DFT results

According to r2SCAN+rVV10, Tb3As2S (space group C2/m) (remark: 4f levels left out) has a computed bandgap energy of 0.00 eV.

At the G0W0 with spin-orbit coupling level, GaAl3N4 (space group Pm) shows a computed bandgap energy of 5.56 eV. When GaAl3N4 (alloy, P63mc) is measured, the band gap is 5.2 eV (film, doped, 295 K, photoluminescence).

At the DD-RSH-CAM with spin-orbit coupling level, Cu2CdSiSeS3 (space group Cm) shows a computed bandgap energy of 2.66 eV.

At the HSE06 level, Li2MgF4 (space group Pbam) shows a computed bandgap energy of 10.19 eV.

According to r2SCANh, Bi12HfO20 (space group I23) has a computed bandgap energy of 3.45 eV.

At the r2SCANh level, ZnAlAsS (space group P3m1) shows a computed bandgap energy of 2.34 eV.

According to evGW0, monoclinic wolframite scandium niobate has a computed bandgap energy of 5.88 eV. Experimentally, it has a band gap of 4.8 eV (monoclinic wolframite-type, powder, UV-vis diffuse reflectance).

At the r2SCANh level, bismuth titanate (space group Pc) shows a computed bandgap energy of 3.66 eV. When Bi4Ti3O12 (orthorhombic layered perovskite (Aurivillius), Aea2) is measured, the band gap is 3.33 eV (powder, UV-vis diffuse reflectance spectroscopy).

At the HSE06 level, BaMnTeO6 (space group P312) shows a computed bandgap energy of 3.85 eV.

At the HSE06 level, Co2Sn3Te3 (space group R-3) shows a computed bandgap energy of 1.07 eV.

According to HSE06, Ga2AlSb3 (space group I-4m2) has a computed bandgap energy of 1.18 eV.

At the HSE06 level, Li2ZrTeO6 (space group R3) shows a computed bandgap energy of 4.86 eV. When Li2ZrTeO6 (R3) is measured, the band gap is 4.08 eV.

According to r2SCANh, hafnium titanate (space group P21212) has a computed bandgap energy of 4.04 eV. In the lab, HfTiO4 (orthorhombic, Pbcn) shows an optical gap of 3.42 eV (film, annealed, indirect allowed transition, XPS Hf:Ti 0.38:0.62, optical absorption).

According to DD-r2SCANH with spin-orbit coupling, scheelite-type yttrium arsenate has a computed bandgap energy of 7.56 eV.

At the HSE06 level, CuSbS3 (space group R-3) shows a computed bandgap energy of 0.87 eV.

At the HSE06+D3 level, orthorhombic dicalcium silicide shows a computed bandgap energy of 0.53 eV. Experiment gives Ca2Si (Pnma) a band gap of 0.9 eV (298 K).

At the an optimally tuned hybrid with spin-orbit coupling level, monazite-type strontium selenate shows a computed bandgap energy of 7.61 eV.

At the r2SCAN+rVV10 level, La2Sc2O (space group P4/mmm) shows a computed bandgap energy of 0.00 eV.

According to r2SCAN+U, PbMn4O8 (space group C2/m) has a computed bandgap energy of 0.98 eV.

According to HSEsol, Ba3SeO6 (space group R-3) has a computed bandgap energy of 4.96 eV.

According to r2SCAN+U, CaTiV(PO4)3 (space group R3c) has a computed bandgap energy of 1.35 eV.

According to HSE06, RbPt4O8 (space group R-3m) has a computed bandgap energy of 0.00 eV.

At the HSE06 level, Ba2InO3Cl (space group P4/nmm) shows a computed bandgap energy of 3.48 eV.

According to r2SCANh, TbAgTe2 (space group P-421m) (remark: 4f levels left out) has a computed bandgap energy of 1.58 eV.

At the HSE06 level, Cd2Sn2As3P (space group C2) shows a computed bandgap energy of 0.45 eV.

According to HSE06, ilmenite nickel titanate (space group R-3) has a computed bandgap energy of 4.23 eV.

At the r2SCANh level, RbAg2AsS4 (space group I222) shows a computed bandgap energy of 1.77 eV.

At the r²SCAN level, KNaTiO3 (space group C2/c) shows a computed bandgap energy of 4.14 eV.

At the r²SCAN level, CuScSe2 (space group R3m) shows a computed bandgap energy of 0.63 eV.

At the HSE06 level, yttrium cobaltite (space group Pnma) shows a computed bandgap energy of 3.17 eV.

At the r2SCANh level, tungsten trioxide (space group P21/c) shows a computed bandgap energy of 3.07 eV. In experiments on WO3 (phase not stated), the band gap is 2.7 eV (indirect, approximate).

According to HSE06, AgAlP2Se6 (space group C2) has a computed bandgap energy of 2.00 eV. In the lab, AgAlP2Se6 (monoclinic) shows a band gap of 2.42 eV.